Simulation summary

[PET-OMat-S+D3(BJ) (machine-learned potential)] ordered HfS0.5Se1.5 (P-3m1, #164), 25% unlike-species pairs, P-3m1 ordering: formation energy = -1.4 eV per atom
[PET-MAD-S 1.6 (machine-learned potential)] PbZnS2 (R3m, #160): formation energy = -0.7 eV per atom
[PBE+D3(BJ)] InGa7S8 (P3m1): volume = 22 Å³ per atom
[DFT (LDA)] AlSb: calculated smallest direct gap = 1.069 eV; vs measured: smallest direct gap 2.21 eV (298 K)
[DFT-PBE] ordered ZrSi0.5Ge0.5 (Immm, #71), keeping the Ti2SiGe lattice: density of states within about 0.2 eV of the Fermi level = 0.417 states/eV per atom, mean Fermi velocity = 5.443 10⁵ m/s
[DFT-PBE] Cs2YAuCl6 (Fm-3m, #225): formation energy = -1.8 eV per atom
[PBE0@PBE] GaAlO3 (R-3, #148): calculated smallest direct gap = 6.277 eV; vs measured: GaAlO3 (alloy, R-3c): band gap 6.45 eV (film, XPS energy-loss onset)
[HSE06@PBE] LaLuAl2O6 (R32), +2.4% biaxial strain in the (0001) plane: calculated smallest direct gap = 6.896 eV
[DFT-PBEsol] PbZn3Se2Te2 (Pm, #6): volume = 28 Å³ per atom
[DFT-PBEsol] CaPbSn2O6 (Pmm2, #25): electron effective mass = 0.26 electron masses
[DFT (LDA)] lonsdaleite Si, -1% uniaxial deformation along [1-100] (remark: without LO-TO splitting): highest zone-center phonon = 518 cm⁻¹; vs measured: unstrained Si (4-layer polytype, P63/mmc): highest zone-centre phonon 516 cm⁻¹ (powder, Raman at room temperature)
[GFN1-xTB (tight binding)] ordered Ta0.25Nb0.75S2 (R3m, #160): volume = 16 Å³ per atom
[DFT (LDA)] Sb2As2Se3Te3 (Pm), -2.4% uniaxial strain along [100] (remark: doubtful: the gap is so narrow that the bands may be crossed or inverted): calculated band gap = 0.1 eV
[LAK] Na2SnCSbO7 (P21/m) (remark: doubtful: it includes the strain energy of another functional's geometry): formation energy = -1.7 eV per atom
[SevenNet-l3i5 (machine-learned potential)] V6AlP (Pm-3): formation energy = -0.4 eV per atom
[PET-MAD-S 1.6 (machine-learned potential)] TiW2NbSi4 (Pmm2, #25) (remark: doubtful: it relaxed to a cell whose proportions differ from the given one's by over 8%): lowest optical phonon at the zone centre (negative if imaginary) = 112.2 cm⁻¹